Relaxed structures from a DFT study of B on S's site in HfS2 (P-3m1)

They can include metastable forms and reference structures, such as a clean host or a free molecule. Learned potentials proposed many of the starting structures, and made any amorphous part.

A periodic cell (BHf36S71, charge +5), relaxed in r2SCAN+rVV10:
108
Lattice="10.8913 -6.2881 -5.8801 0 12.5762 -5.8801 10.8913 6.2881 5.8801" pbc="T T T"
S 9.306 7.463 -7.38
S 12.476 7.463 -7.38
B 10.891 8.377 -7.446
S 10.891 10.208 -7.377
S 9.065 1.036 -7.265
S 12.717 1.036 -7.265
S 7.268 4.228 -7.26
S 14.514 4.228 -7.26
S 5.486 7.315 -7.26
S 16.295 7.315 -7.26
S 3.621 10.465 -7.266
S 18.161 10.465 -7.266
S 10.891 -2.168 -7.248
S 10.891 4.238 -7.22
S 7.308 10.445 -7.218
S 14.474 10.445 -7.218
Hf 9.08 3.106 -5.854
Hf 12.702 3.106 -5.854
Hf 5.42 9.444 -5.852
Hf 16.361 9.444 -5.852
Hf 7.231 12.58 -5.852
Hf 14.551 12.58 -5.852
Hf 10.891 -0.02 -5.846
Hf 7.223 0.06 -5.783
Hf 14.559 0.06 -5.783
Hf 1.854 9.358 -5.785
Hf 19.928 9.358 -5.785
Hf 3.62 12.575 -5.849
Hf 18.162 12.575 -5.848
Hf 7.102 6.19 -5.737
Hf 14.68 6.19 -5.736
Hf 10.891 6.187 -5.62
Hf 8.996 9.472 -5.617
Hf 12.786 9.472 -5.617
S 9.066 -1.137 -4.458
S 12.716 -1.137 -4.458
S 1.74 11.553 -4.46
S 20.042 11.553 -4.46
S 7.251 2.113 -4.393
S 10.891 2.068 -4.407
S 14.531 2.113 -4.393
S 5.398 5.206 -4.378
S 9.028 5.239 -4.375
S 12.754 5.239 -4.375
S 16.384 5.206 -4.378
S 7.241 8.332 -4.374
S 14.541 8.332 -4.374
S 3.645 8.356 -4.394
S 18.137 8.356 -4.394
S 5.426 11.532 -4.406
S 16.356 11.532 -4.406
S 9.105 11.56 -4.374
S 12.677 11.56 -4.374
S 10.891 8.375 -4.311
S 3.764 4.262 -1.491
S 18.018 4.262 -1.491
S 10.891 16.607 -1.492
S 9.108 1.012 -1.379
S 12.674 1.012 -1.379
S 1.759 1.072 -1.369
S 5.448 1.053 -1.386
S 16.334 1.053 -1.385
S 20.023 1.073 -1.368
S 7.25 4.193 -1.401
S 10.891 4.194 -1.418
S 14.532 4.193 -1.401
S 5.447 7.315 -1.401
S 9.07 7.326 -1.394
S 12.712 7.325 -1.394
S 16.335 7.315 -1.401
S 7.268 10.467 -1.42
S 10.891 10.479 -1.395
S 14.514 10.467 -1.42
S 9.088 13.622 -1.403
S 12.694 13.622 -1.403
Hf 2.057 3.276 -0.211
Hf 19.725 3.276 -0.211
Hf 10.891 18.578 -0.212
Hf 9.063 3.184 -0.005
Hf 12.719 3.184 -0.005
Hf 10.891 6.299 0.033
Hf 5.481 9.39 -0.005
Hf 9.091 9.416 0.033
Hf 12.691 9.416 0.033
Hf 16.302 9.39 -0.005
Hf 7.308 12.555 -0.007
Hf 14.474 12.555 -0.007
Hf 10.891 0.176 0.143
Hf 5.522 3.136 0.096
Hf 16.26 3.136 0.096
Hf 7.282 6.293 0.07
Hf 14.5 6.293 0.07
Hf 10.891 12.544 0.069
S 3.564 2.138 1.421
S 18.218 2.138 1.421
S 7.285 2.086 1.488
S 10.891 2.143 1.503
S 14.497 2.085 1.487
S 5.457 5.24 1.497
S 9.087 5.221 1.476
S 12.695 5.221 1.476
S 16.325 5.24 1.497
S 7.255 8.392 1.477
S 10.891 8.377 1.475
S 14.526 8.392 1.476
S 9.06 11.518 1.476
S 12.722 11.518 1.476
S 10.891 14.651 1.496

A periodic cell (BHf18S35, charge +1), relaxed in r2SCAN+rVV10 with forces of up to 0.12 eV/Å left:
54
Lattice="10.8913 0 0 5.4457 9.4321 0 0 0 11.7602" pbc="T T T"
Hf 7.235 0.036 0.043
Hf 5.334 3.138 0
Hf 7.22 6.308 0.086
Hf 14.519 6.382 0.092
Hf 9.025 9.359 0.116
Hf 5.511 9.362 0.185
B 1.686 1.5 0.576
S 3.296 2.171 1.337
S 12.648 5.17 1.325
S 7.226 2.169 1.428
S 9.107 5.139 1.413
S 5.369 5.189 1.475
S 10.9 8.375 1.502
S 7.304 8.16 1.612
S 14.512 8.426 1.551
S 1.786 1.048 4.454
S 5.419 1.056 4.459
S 9.056 1.057 4.461
S 3.607 4.195 4.459
S 7.239 4.196 4.462
S 10.866 4.19 4.452
S 5.42 7.341 4.47
S 9.056 7.338 4.467
S 12.685 7.336 4.462
Hf 3.606 0.004 5.897
Hf 7.236 0.002 5.895
Hf 10.865 0.005 5.905
Hf 9.05 3.149 5.897
Hf 12.681 3.144 5.883
Hf 5.425 3.151 5.895
Hf 7.237 6.294 5.894
Hf 10.87 6.287 5.892
Hf 14.496 6.293 5.896
S 3.605 2.102 7.328
S 7.237 2.095 7.334
S 10.869 2.101 7.334
S 5.424 5.247 7.327
S 9.05 5.246 7.326
S 12.682 5.238 7.326
S 7.237 8.391 7.337
S 10.868 8.386 7.327
S 14.496 8.389 7.335
S 10.709 4.295 10.199
S 3.802 4.384 10.191
S 7.137 4.179 10.281
S 5.385 1.01 10.404
S 1.838 1.078 10.384
S 9.007 7.342 10.367
S 5.468 7.374 10.416
S 12.717 7.397 10.366
S 9.194 1.057 10.508
Hf 12.724 3.504 11.261
Hf 8.86 3.252 11.611
Hf 10.846 6.359 11.751

A periodic cell (BHf18S35, charge +3), relaxed in r2SCAN+rVV10 with forces of up to 0.17 eV/Å left:
54
Lattice="10.8913 0 0 5.4457 9.4321 0 0 0 11.7602" pbc="T T T"
Hf 5.438 3.111 0.096
Hf 7.274 6.303 0.11
Hf 14.498 6.302 0.096
S 3.537 2.115 1.402
S 7.347 2.11 1.388
S 9.078 5.134 1.381
S 12.688 5.149 1.394
S 7.169 8.447 1.387
S 10.889 8.378 1.405
S 14.585 8.454 1.388
S 5.437 5.232 1.483
S 1.625 1.174 4.244
S 5.437 1.063 4.349
S 9.255 1.159 4.273
S 10.895 3.977 4.258
S 12.713 7.32 4.348
B 10.886 2.092 4.379
S 9.087 7.34 4.368
S 5.461 7.419 4.446
S 3.575 4.153 4.451
S 7.34 4.159 4.452
Hf 7.287 0.015 5.725
Hf 5.463 3.167 5.815
Hf 3.659 6.289 5.803
Hf 7.257 6.284 5.806
Hf 10.904 6.305 5.8
Hf 9.116 9.425 5.802
Hf 10.912 0.04 6.036
Hf 9.119 3.14 6.045
Hf 12.702 3.14 6.031
S 10.921 8.396 7.196
S 14.462 8.389 7.248
S 3.662 2.048 7.275
S 7.238 2.039 7.254
S 5.454 5.246 7.256
S 9.116 5.297 7.291
S 12.687 5.291 7.275
S 7.333 8.39 7.283
S 10.906 2.103 7.512
S 5.438 7.191 10.247
S 1.761 1.07 10.338
S 5.431 1.071 10.326
S 9.103 1.062 10.31
S 10.885 4.122 10.342
S 3.729 4.25 10.258
S 7.137 4.256 10.259
S 9.046 7.317 10.334
S 12.721 7.31 10.326
Hf 8.871 3.241 11.51
Hf 2.005 3.251 11.53
Hf 5.43 9.201 11.498
Hf 10.883 6.294 11.726
Hf 9.077 9.418 11.729
Hf 12.687 9.418 11.708

A periodic cell (BHf36S71, charge +5), relaxed in r2SCAN+rVV10:
108
Lattice="10.8913 -6.2881 -5.8801 0 12.5762 -5.8801 10.8913 6.2881 5.8801" pbc="T T T"
B 12.72 9.434 -7.446
S 10.887 -2.17 -7.257
S 9.061 1.021 -7.286
S 12.72 1.052 -7.282
S 7.247 4.168 -7.317
S 10.888 4.234 -7.294
S 14.528 4.237 -7.289
S 5.42 7.33 -7.317
S 9.095 7.342 -7.292
S 16.332 7.339 -7.277
S 7.3 10.45 -7.297
S 18.125 10.443 -7.272
S 3.602 10.472 -7.286
S 12.711 7.626 -7.166
S 11.147 10.332 -7.178
S 14.285 10.34 -7.166
Hf 10.897 -0.001 -5.871
Hf 9.067 3.111 -5.89
Hf 12.699 3.151 -5.87
Hf 7.204 6.252 -5.924
Hf 5.418 9.436 -5.892
Hf 3.635 12.576 -5.876
Hf 7.265 12.559 -5.874
Hf 18.151 12.573 -5.873
Hf 7.224 0.073 -5.787
Hf 14.561 0.079 -5.811
Hf 5.425 3.148 -5.845
Hf 10.766 6.219 -5.791
Hf 14.64 6.222 -5.799
Hf 3.626 6.263 -5.843
Hf 19.964 9.348 -5.832
Hf 1.863 9.358 -5.783
Hf 8.96 9.353 -5.794
Hf 16.441 9.356 -5.794
Hf 12.7 9.421 -5.022
S 9.076 -1.135 -4.468
S 12.721 -1.13 -4.487
S 12.704 5.304 -4.474
S 9.133 11.488 -4.477
S 16.3 11.501 -4.469
S 20.023 11.541 -4.492
S 1.742 11.568 -4.472
S 7.274 2.118 -4.393
S 10.893 2.088 -4.441
S 14.521 2.132 -4.413
S 5.461 5.245 -4.423
S 9.027 5.216 -4.421
S 16.378 5.222 -4.41
S 7.221 8.349 -4.423
S 18.177 8.341 -4.389
S 3.663 8.38 -4.391
S 5.443 11.527 -4.444
S 10.733 8.29 -4.233
S 14.672 8.297 -4.232
S 12.706 11.692 -4.237
S 3.776 4.27 -1.513
S 18.028 4.266 -1.509
S 10.898 16.614 -1.509
S 9.118 1.022 -1.414
S 12.713 1.035 -1.398
S 16.293 1.035 -1.395
S 1.756 1.075 -1.384
S 5.459 1.053 -1.405
S 20.01 1.071 -1.38
S 7.261 4.2 -1.41
S 10.887 4.213 -1.438
S 14.522 4.214 -1.42
S 5.456 7.326 -1.409
S 9.068 7.328 -1.396
S 12.709 7.344 -1.386
S 16.337 7.328 -1.385
S 7.28 10.461 -1.434
S 10.903 10.474 -1.385
S 14.51 10.471 -1.39
S 9.099 13.605 -1.42
S 12.703 13.623 -1.381
Hf 2.064 3.282 -0.242
Hf 19.727 3.276 -0.21
Hf 10.891 18.583 -0.218
Hf 9.078 3.175 -0.006
Hf 12.684 3.216 -0.02
Hf 16.268 3.175 0.048
Hf 10.887 6.309 0.038
Hf 5.48 9.409 -0.002
Hf 9.096 9.412 0.039
Hf 7.316 12.517 -0.017
Hf 10.895 0.127 0.074
Hf 14.513 0.123 0.086
Hf 5.537 3.132 0.068
Hf 7.276 6.293 0.062
Hf 14.505 6.314 0.058
Hf 12.7 9.424 0.074
Hf 10.908 12.546 0.058
S 3.57 2.141 1.395
S 18.195 2.13 1.395
S 7.297 2.069 1.464
S 10.899 2.13 1.465
S 14.499 2.134 1.49
S 5.447 5.234 1.484
S 9.085 5.22 1.469
S 12.696 5.231 1.47
S 16.326 5.232 1.486
S 7.255 8.393 1.473
S 10.883 8.373 1.49
S 14.531 8.385 1.493
S 9.068 11.517 1.472
S 12.715 11.528 1.494
S 10.883 14.659 1.49

A periodic cell (BHf18S35, charge +5), relaxed in r2SCAN+rVV10 with forces of up to 0.12 eV/Å left:
54
Lattice="10.8913 0 0 5.4457 9.4321 0 0 0 11.7602" pbc="T T T"
Hf 8.928 3.223 0.079
Hf 3.814 6.332 0.055
Hf 11.007 6.309 0.102
Hf 5.527 3.065 0.233
Hf 9.177 9.28 0.244
Hf 7.385 6.338 0.355
S 15.126 8.738 0.475
S 3.593 2.043 1.533
S 7.429 1.954 1.533
S 12.819 5.184 1.457
S 9.274 5.137 1.566
S 5.458 5.235 1.595
S 11.09 8.328 1.552
S 7.428 8.373 1.599
S 5.386 1.1 4.64
S 3.625 4.284 4.566
S 7.222 4.306 4.59
S 10.862 4.251 4.649
S 5.424 7.43 4.606
S 1.795 1.136 4.668
S 9.056 1.138 4.67
S 9.011 7.464 4.698
S 12.704 7.46 4.662
Hf 10.881 0.046 5.924
Hf 5.422 3.22 6.05
Hf 8.971 3.3 6.012
Hf 12.764 3.295 6.001
Hf 14.497 6.32 6.009
Hf 3.628 0.103 6.148
Hf 7.174 0.124 6.072
Hf 7.232 6.34 6.071
Hf 10.86 6.384 6.063
S 5.394 5.295 7.441
S 3.599 2.215 7.505
S 7.222 2.205 7.476
S 9.032 5.327 7.512
S 12.704 5.339 7.481
S 10.881 8.464 7.536
S 10.902 2.263 7.565
S 7.103 8.482 7.627
S 14.568 8.479 7.599
B 10.843 2.278 9.487
Hf 5.193 8.915 9.641
S 9.123 1.501 9.927
S 5.702 6.665 10.181
S 1.47 1.209 10.272
S 10.957 4.001 10.377
S 3.794 4.111 10.379
S 12.744 7.236 10.372
S 5.507 1.019 10.469
S 7.275 4.151 10.503
S 9.133 7.302 10.497
Hf 2.112 3.233 11.759
Hf 12.743 9.349 11.757

A periodic cell (BHf36S71, charge +5), relaxed in r2SCAN+rVV10 with forces of up to 0.13 eV/Å left:
108
Lattice="10.8913 -6.2881 -5.8801 0 12.5762 -5.8801 10.8913 6.2881 5.8801" pbc="T T T"
S 10.918 -2.406 -7.446
S 14.583 4.152 -7.358
S 12.781 7.288 -7.358
S 10.965 10.421 -7.357
S 14.598 10.44 -7.364
S 18.302 10.495 -7.36
S 9.119 1.009 -7.288
S 12.748 0.984 -7.311
S 7.303 4.143 -7.307
S 10.943 4.149 -7.345
S 5.525 7.25 -7.319
S 9.147 7.273 -7.342
S 16.428 7.274 -7.342
S 3.728 10.423 -7.285
S 7.346 10.414 -7.337
Hf 16.387 9.345 -5.975
Hf 9.119 3.176 -5.903
Hf 12.781 3.165 -5.938
Hf 7.353 6.246 -5.862
Hf 10.967 6.26 -5.91
Hf 14.572 6.259 -5.907
Hf 5.573 9.3 -5.906
Hf 9.169 9.358 -5.901
Hf 12.771 9.366 -5.921
Hf 7.365 12.474 -5.909
Hf 10.958 12.473 -5.896
Hf 14.518 12.513 -5.931
Hf 18.031 12.494 -5.852
Hf 7.25 0.088 -5.789
Hf 10.928 0.165 -5.836
Hf 5.516 3.14 -5.796
Hf 3.714 6.256 -5.827
Hf 1.965 9.402 -5.765
Hf 3.831 12.322 -5.687
S 20.368 11.765 -5.137
S 12.689 -1.242 -4.589
S 9.175 -1.133 -4.512
S 12.778 5.195 -4.464
S 10.986 8.333 -4.462
S 14.624 8.362 -4.489
S 18.214 8.379 -4.458
S 1.891 11.471 -4.537
S 9.159 11.451 -4.454
S 12.793 11.46 -4.463
S 16.402 11.462 -4.455
S 7.354 2.095 -4.372
S 10.963 2.085 -4.424
S 14.551 2.052 -4.45
S 5.559 5.199 -4.395
S 9.176 5.202 -4.437
S 16.36 5.191 -4.446
S 3.768 8.31 -4.402
S 7.365 8.331 -4.435
S 5.601 11.398 -4.372
S 19.818 1.517 -1.976
S 11.066 16.099 -1.704
S 12.764 1.02 -1.452
S 3.791 4.156 -1.516
S 18.021 4.31 -1.49
S 5.48 0.955 -1.365
S 9.148 1.03 -1.409
S 16.397 1.034 -1.441
S 10.911 4.151 -1.361
S 14.55 4.172 -1.397
S 5.518 7.248 -1.405
S 16.373 7.31 -1.375
S 10.963 10.374 -1.369
S 14.619 10.416 -1.396
S 7.297 10.451 -1.442
S 9.131 13.499 -1.406
S 12.82 13.484 -1.376
S 7.371 4.156 -1.314
S 9.154 7.257 -1.313
S 12.727 7.313 -1.339
Hf 2.098 3.179 -0.215
Hf 19.696 3.327 -0.185
Hf 12.746 3.076 0.037
Hf 10.975 6.185 0.036
Hf 3.708 6.303 0.026
Hf 5.469 9.417 -0.014
Hf 9.051 9.446 -0.029
Hf 12.863 9.444 0.024
Hf 10.999 12.499 0.026
Hf 9.177 15.54 0.018
Hf 5.592 3.04 0.053
Hf 9.155 3.023 0.106
Hf 16.264 3.123 0.053
Hf 7.282 6.268 0.095
Hf 14.565 6.274 0.073
Hf 7.313 12.526 0.057
S 3.55 2.015 1.333
S 18.301 2.062 1.347
S 10.976 1.977 1.449
S 7.264 8.383 1.425
S 7.321 1.997 1.494
S 14.565 2.015 1.462
S 5.464 5.167 1.464
S 12.761 5.174 1.494
S 16.384 5.196 1.49
S 14.579 8.348 1.51
S 9.125 11.463 1.468
S 12.783 11.477 1.499
S 10.954 14.63 1.47
S 10.933 8.401 1.556
S 9.207 5.223 1.658
B 10.768 8.42 3.487
Hf 10.189 5.706 4.302
S 12.115 7.293 4.33

A periodic cell (BHf18S35, charge +5), relaxed in r2SCAN+rVV10 with forces of up to 0.16 eV/Å left:
54
Lattice="10.8913 0 0 5.4457 9.4321 0 0 0 11.7602" pbc="T T T"
Hf 5.422 3.128 0.103
Hf 7.242 6.292 0.132
Hf 14.48 6.296 0.121
S 10.86 8.382 1.305
S 3.532 2.033 1.387
S 7.331 2.03 1.362
S 9.134 5.173 1.378
S 12.593 5.2 1.402
S 7.227 8.488 1.376
S 14.49 8.5 1.371
S 5.412 5.231 1.514
S 5.44 1.082 4.518
S 3.657 4.224 4.521
S 7.23 4.221 4.522
S 5.443 7.32 4.526
S 9.059 7.342 4.517
S 12.719 7.335 4.518
S 1.768 1.09 4.571
S 9.117 1.088 4.557
S 10.891 4.148 4.566
Hf 3.635 0.011 5.944
Hf 7.251 0.01 5.929
Hf 1.918 3.218 5.918
Hf 8.976 3.212 5.917
Hf 10.887 6.307 5.938
Hf 5.441 9.342 5.919
Hf 5.445 3.151 6.006
Hf 7.268 6.309 6.009
Hf 14.516 6.31 6.013
S 3.621 2.107 7.418
S 7.272 2.101 7.411
S 9.077 5.246 7.415
S 12.697 5.25 7.417
S 5.444 5.252 7.441
S 7.254 8.406 7.417
S 10.892 8.396 7.383
S 14.517 8.414 7.415
S 10.889 2.109 7.53
B 10.864 2.084 9.37
S 1.554 1.198 10.244
S 9.307 1.193 10.209
S 10.877 3.913 10.247
S 5.414 1.099 10.268
S 3.678 4.239 10.313
S 7.131 4.254 10.3
S 5.416 7.21 10.31
S 9.001 7.298 10.282
S 12.721 7.294 10.276
Hf 8.811 3.276 11.639
Hf 10.863 6.336 11.63
Hf 5.414 9.159 11.647
Hf 9.091 9.399 11.614
Hf 12.603 9.383 11.62
Hf 2.02 3.28 11.693

A periodic cell (BHf36S71, charge +5), relaxed in r2SCAN+rVV10 with forces of up to 0.30 eV/Å left:
108
Lattice="10.8913 -6.2881 -5.8801 0 12.5762 -5.8801 10.8913 6.2881 5.8801" pbc="T T T"
S 10.885 -2.382 -7.455
S 10.882 4.202 -7.364
S 7.272 10.463 -7.366
S 14.496 10.46 -7.36
S 9.066 1.043 -7.328
S 12.698 1.041 -7.328
S 7.226 4.189 -7.337
S 14.538 4.187 -7.333
S 5.429 7.302 -7.334
S 9.065 7.326 -7.345
S 12.7 7.325 -7.344
S 16.339 7.305 -7.339
S 3.624 10.467 -7.331
S 10.882 10.472 -7.345
S 18.14 10.471 -7.328
Hf 5.493 9.379 -5.951
Hf 7.196 0.092 -5.862
Hf 14.57 0.094 -5.862
Hf 10.882 0.179 -5.872
Hf 9.053 3.206 -5.947
Hf 12.71 3.203 -5.947
Hf 7.272 6.289 -5.888
Hf 10.881 6.3 -5.907
Hf 14.498 6.292 -5.89
Hf 1.864 9.325 -5.866
Hf 19.899 9.323 -5.864
Hf 9.084 9.412 -5.906
Hf 12.677 9.411 -5.904
Hf 16.277 9.373 -5.948
Hf 3.786 12.471 -5.875
Hf 10.881 12.547 -5.895
Hf 17.975 12.469 -5.865
Hf 5.449 3.159 -5.842
Hf 16.32 3.16 -5.841
Hf 3.649 6.273 -5.841
Hf 18.116 6.277 -5.841
S 9.113 -1.126 -4.564
S 12.653 -1.126 -4.564
S 1.77 11.597 -4.567
S 19.996 11.597 -4.567
S 10.881 2.113 -4.46
S 9.078 5.232 -4.462
S 12.69 5.233 -4.466
S 7.257 8.383 -4.464
S 10.88 8.373 -4.459
S 14.509 8.385 -4.464
S 5.461 11.507 -4.463
S 9.063 11.511 -4.466
S 12.702 11.511 -4.467
S 16.301 11.502 -4.458
S 7.282 2.11 -4.435
S 14.484 2.112 -4.434
S 5.464 5.244 -4.427
S 16.304 5.245 -4.426
S 3.658 8.391 -4.441
S 18.109 8.389 -4.434
S 1.564 1.183 -1.576
S 20.21 1.187 -1.579
S 5.44 1.039 -1.452
S 9.082 1.061 -1.458
S 12.682 1.057 -1.459
S 3.764 4.267 -1.546
S 18.004 4.266 -1.548
S 10.881 16.598 -1.547
S 16.328 1.038 -1.449
S 7.279 4.199 -1.422
S 10.883 4.18 -1.413
S 14.488 4.198 -1.418
S 5.464 7.343 -1.417
S 16.303 7.343 -1.419
S 7.249 10.474 -1.409
S 14.518 10.471 -1.41
S 9.066 13.584 -1.418
S 12.7 13.584 -1.417
S 9.117 7.357 -1.339
S 12.651 7.356 -1.338
S 10.884 10.415 -1.338
Hf 2.095 3.307 -0.213
Hf 19.672 3.307 -0.213
Hf 10.883 18.522 -0.212
Hf 7.318 -0.031 -0.07
Hf 14.447 -0.03 -0.069
Hf 5.552 3.134 0.015
Hf 9.08 3.115 0.036
Hf 12.683 3.112 0.036
Hf 16.218 3.134 0.016
Hf 10.883 6.184 0.034
Hf 7.274 6.29 0.042
Hf 14.495 6.292 0.042
Hf 8.988 9.471 0.034
Hf 12.78 9.47 0.034
Hf 10.883 12.544 0.043
S 3.537 2.082 1.311
S 18.232 2.08 1.312
S 7.257 2.049 1.443
S 10.881 2.058 1.448
S 14.51 2.05 1.443
S 5.426 5.224 1.438
S 16.34 5.223 1.439
S 10.882 14.676 1.437
S 9.066 5.21 1.479
S 12.703 5.209 1.477
S 7.236 8.379 1.48
S 14.532 8.382 1.481
S 9.051 11.534 1.48
S 12.712 11.532 1.481
S 10.884 8.375 1.619
B 10.882 8.371 3.523

A periodic cell (BHf18S35, charge +4, atomic moments summing to 0.5 μB), relaxed in r2SCAN+rVV10 with forces of up to 0.18 eV/Å left:
54
Lattice="10.8913 0 0 5.4457 9.4321 0 0 0 11.7602" pbc="T T T"
Hf 7.239 0.029 0.02
Hf 10.878 6.32 0.047
Hf 5.452 3.188 0.162
Hf 7.24 6.303 0.195
Hf 14.461 6.346 0.165
S 10.815 8.447 1.391
S 14.573 8.523 1.435
S 7.306 2.129 1.482
S 9.064 5.203 1.48
S 12.641 5.17 1.463
S 7.225 8.694 1.527
S 3.404 1.974 1.562
S 5.414 5.275 1.574
B 2.263 0.81 2.478
S 1.777 1.077 4.185
S 5.401 1.079 4.383
S 9.066 1.071 4.36
S 3.618 4.195 4.377
S 7.236 4.208 4.408
S 10.872 4.199 4.369
S 5.428 7.349 4.372
S 9.046 7.366 4.382
S 12.682 7.355 4.356
Hf 7.238 0.035 5.762
Hf 9.051 3.159 5.835
Hf 10.856 6.296 5.767
Hf 14.502 6.3 5.771
Hf 5.435 3.167 5.864
Hf 12.697 3.281 5.855
Hf 7.239 6.292 5.85
Hf 9.145 9.4 5.882
Hf 16.204 9.379 5.851
S 3.563 2.095 7.228
S 10.933 2.075 7.182
S 7.228 8.455 7.212
S 7.246 2.095 7.266
S 5.405 5.272 7.272
S 9.069 5.257 7.264
S 12.683 5.284 7.257
S 10.897 8.391 7.257
S 14.473 8.388 7.255
S 1.759 1.109 10.294
S 9.042 1.139 10.315
S 5.446 1.187 10.34
S 3.681 4.231 10.412
S 10.829 4.17 10.366
S 7.128 4.291 10.403
S 5.45 7.28 10.399
S 8.976 7.283 10.355
S 12.704 7.347 10.391
Hf 9.129 9.42 11.522
Hf 16.252 9.389 11.524
Hf 12.741 3.258 11.59
Hf 8.888 3.263 11.671

A periodic cell (BHf36S71, charge +4, atomic moments summing to 0.5 μB), relaxed in r2SCAN+rVV10 with forces of up to 0.18 eV/Å left:
108
Lattice="10.8913 -6.2881 -5.8801 0 12.5762 -5.8801 10.8913 6.2881 5.8801" pbc="T T T"
B 13.058 7.142 -9.3
S 12.693 7.351 -7.496
S 9.068 1.019 -7.259
S 7.246 4.18 -7.294
S 10.884 4.162 -7.313
S 14.524 4.177 -7.301
S 5.416 7.347 -7.263
S 9.062 7.339 -7.328
S 16.355 7.35 -7.301
S 7.239 10.5 -7.272
S 10.887 10.5 -7.324
S 14.55 10.51 -7.31
S 10.878 -2.154 -7.206
S 12.712 1.011 -7.237
S 3.583 10.463 -7.246
S 18.19 10.503 -7.238
Hf 5.427 3.15 -5.851
Hf 9.062 3.124 -5.881
Hf 12.697 3.145 -5.854
Hf 10.8 6.227 -5.877
Hf 14.605 6.246 -5.856
Hf 7.244 6.288 -5.894
Hf 9.087 9.43 -5.88
Hf 16.338 9.447 -5.85
Hf 12.72 9.552 -5.877
Hf 10.875 0.017 -5.798
Hf 14.526 0.049 -5.755
Hf 7.211 0.072 -5.783
Hf 3.658 6.241 -5.779
Hf 5.478 9.419 -5.809
Hf 19.93 9.413 -5.757
Hf 7.291 12.564 -5.809
Hf 18.136 12.588 -5.796
S 12.7 5.297 -4.499
S 10.953 8.353 -4.529
S 14.474 8.368 -4.497
S 9.049 -1.091 -4.409
S 12.686 -1.114 -4.384
S 7.262 2.128 -4.389
S 10.884 2.105 -4.406
S 14.517 2.124 -4.387
S 5.473 5.241 -4.392
S 9.071 5.239 -4.441
S 16.336 5.245 -4.423
S 3.622 8.394 -4.379
S 7.285 8.376 -4.422
S 18.131 8.38 -4.384
S 9.097 11.517 -4.422
S 12.708 11.539 -4.436
S 16.33 11.537 -4.402
S 5.411 11.551 -4.417
S 20.021 11.587 -4.382
S 1.811 11.789 -4.227
S 5.439 1.107 -1.363
S 9.057 1.078 -1.381
S 12.713 1.074 -1.41
S 16.362 1.076 -1.376
S 7.3 4.222 -1.382
S 10.873 4.2 -1.378
S 14.52 4.208 -1.387
S 18.059 4.248 -1.444
S 5.437 7.299 -1.355
S 9.062 7.331 -1.377
S 12.694 7.347 -1.386
S 16.33 7.338 -1.387
S 7.268 10.482 -1.404
S 10.893 10.501 -1.377
S 14.508 10.498 -1.381
S 12.705 13.586 -1.386
S 9.107 13.657 -1.355
S 1.788 1.069 -1.344
S 20.011 1.096 -1.329
S 3.665 4.163 -1.346
S 10.936 16.761 -1.346
Hf 3.694 -0.035 -0.087
Hf 1.884 3.23 -0.057
Hf 19.748 3.277 -0.093
Hf 10.853 18.773 -0.06
Hf 10.885 0.023 -0.014
Hf 14.537 0.031 0.005
Hf 5.628 3.231 0.01
Hf 12.699 3.164 0.033
Hf 5.454 9.425 0.004
Hf 9.084 9.431 0.036
Hf 7.275 12.58 0.006
Hf 12.727 15.525 0.009
Hf 9.133 3.151 0.107
Hf 16.256 3.161 0.094
Hf 7.296 6.342 0.118
Hf 10.898 6.304 0.062
Hf 14.497 6.309 0.057
Hf 12.7 9.425 0.062
Hf 10.869 12.526 0.114
S 7.251 2.105 1.506
S 10.91 2.078 1.49
S 14.501 2.087 1.494
S 18.182 2.147 1.473
S 5.455 5.212 1.51
S 9.091 5.25 1.52
S 12.7 5.243 1.488
S 16.314 5.259 1.502
S 7.25 8.418 1.499
S 10.88 8.395 1.49
S 14.522 8.398 1.489
S 9.047 11.529 1.497
S 12.71 11.518 1.517
S 10.924 14.687 1.507
S 3.407 1.978 1.654

A periodic cell (BHf18S35, charge +5), relaxed in HSE06 with forces of up to 0.12 eV/Å left:
54
Lattice="10.8913 0 0 5.4457 9.4321 0 0 0 11.7602" pbc="T T T"
Hf 5.448 3.111 0.091
Hf 7.292 6.304 0.112
Hf 14.502 6.302 0.097
S 3.54 2.119 1.387
S 7.368 2.114 1.372
S 9.097 5.126 1.375
S 12.69 5.14 1.387
S 10.896 8.383 1.388
S 7.177 8.457 1.374
S 14.601 8.463 1.373
S 5.448 5.235 1.475
S 1.588 1.209 4.307
S 9.309 1.204 4.293
B 10.894 2.111 4.288
S 10.9 3.947 4.319
S 5.434 1.042 4.379
S 12.697 7.34 4.37
S 5.447 7.414 4.442
S 9.088 7.354 4.367
S 3.569 4.151 4.456
S 7.321 4.153 4.451
Hf 5.447 3.171 5.815
Hf 3.658 6.276 5.799
Hf 7.244 6.278 5.784
Hf 10.887 6.332 5.792
Hf 9.143 9.391 5.827
Hf 12.632 9.392 5.813
Hf 1.903 3.193 6.107
Hf 8.99 3.191 6.097
Hf 5.445 9.345 6.076
S 10.897 8.37 7.247
S 3.674 2.018 7.299
S 7.227 2.014 7.288
S 5.452 5.248 7.253
S 9.12 5.321 7.283
S 12.66 5.327 7.285
S 7.341 8.391 7.279
S 14.437 8.401 7.272
S 10.892 2.098 7.375
S 3.758 4.264 10.244
S 7.128 4.272 10.245
S 5.451 7.167 10.242
S 1.765 1.079 10.318
S 5.441 1.079 10.315
S 9.122 1.069 10.298
S 10.898 4.121 10.323
S 9.053 7.314 10.322
S 12.737 7.304 10.316
Hf 2.029 3.259 11.499
Hf 8.87 3.254 11.479
Hf 5.445 9.187 11.473
Hf 10.892 6.29 11.716
Hf 9.083 9.42 11.711
Hf 12.699 9.418 11.695
